With DFT-LDA, we obtain for PbSb2O6-type strontium metaantimonate (space group P3̄1m, no. 162) a theoretical band gap of 2.85 eV. In experiments on it, the band gap is 5.0 eV (powder, optical).
With DFT (PBE), we obtain for rutile ZnF2 (space group P42/mnm) (at 4 GPa) a theoretical band gap of 3.49 eV. When ZnF2 (P42/mnm) at ambient pressure is measured, the band gap is 7.0 eV.
Calculations on rock-salt rubidium chloride (space group Fm3̄m, no. 225) with HSE06@PBE yield a theoretical band gap of 6.33 eV. In experiments on it, the band gap is 8.5 eV (rock salt, mostly low-temperature values).
Calculations on rock-salt rubidium iodide (at 2 GPa) with GLLB-SC yield a theoretical band gap of 7.47 eV. As measured, RbI (Fm-3m) at ambient pressure has an optical gap of 5.7 eV (lowest absorption peak).
With DFT (PBEsol), we obtain for cubic boron arsenide ((001) plane strained biaxially by +2.25%) a theoretical band gap of 0.63 eV. Measurements on unstrained BAs (zincblende, F-43m) find a band gap of 1.82 eV.
Calculations on zinc(II) oxide (ZnO) (space group F4̄3m, no. 216) (at 5 GPa) with GW (G₀W₀@PBEsol) yield a theoretical band gap of 1.92 eV. In the lab, ZnO (zinc blende, F-43m) at ambient pressure shows a band gap of 3.27 eV.
With GW (G₀W₀@PBE), we obtain for cubic perovskite cesium calcium fluoride a theoretical band gap of 10.52 eV.
With TASK, we obtain for zinc-blende beryllium telluride (uniaxially strained by -1% along [111]) a theoretical band gap of 2.92 eV. As measured, unstrained BeTe (zinc blende, F-43m) has a band gap of 2.8 eV (300 K, indirect, optical reflection).
Calculations on ordered Sc₀.₅In₀.₅N (space group P3m1, no. 156) with GW (G₀W₀@PBE) yield a theoretical band gap of 2.21 eV.
Calculations on B20 cobalt monosilicide (space group P2₁3, no. 198) with DFT (PBE) yield a theoretical band gap of 0.00 eV.
With GLLB-SC, we obtain for potassium selenide (K₂Se) (space group Fm3̄m, no. 225) (in the K₂Te lattice) a theoretical band gap of 5.23 eV.
Calculations on Li3Sb (space group Fm-3m) (+1% uniaxial strain along [111]) with DFT (PBEsol) yield a theoretical band gap of 0.71 eV. In the lab, unstrained Li3Sb (β, Fm-3m) shows a band gap of 1.25 eV.
Calculations on 2H-silicon carbide (biaxially strained by +1.6% in the (0001) plane, cell otherwise fixed) with r2SCAN meta-GGA yield a theoretical band gap of 2.81 eV. In experiments on unstrained SiC (2H, P63mc), the band gap is 3.2 eV.
With PBE0@PBE, we obtain for marcasite-type RuAs2 (space group Pnnm) a theoretical band gap of 1.54 eV. Experimentally, RuAs2 (Pnnm) has a band gap of 0.69 eV (powder, temperature-dependent resistivity).
With HSEsol, we obtain for rock-salt barium telluride (space group Fm3̄m, no. 225) ((001) plane strained biaxially by +2%) a theoretical band gap of 2.23 eV.
With PBE0@PBE, we obtain for zinc-blende indium(III) phosphide (space group F4̄3m, no. 216) a theoretical band gap of 1.98 eV. When it is measured, the band gap is 1.35 eV (sphalerite, at Γ).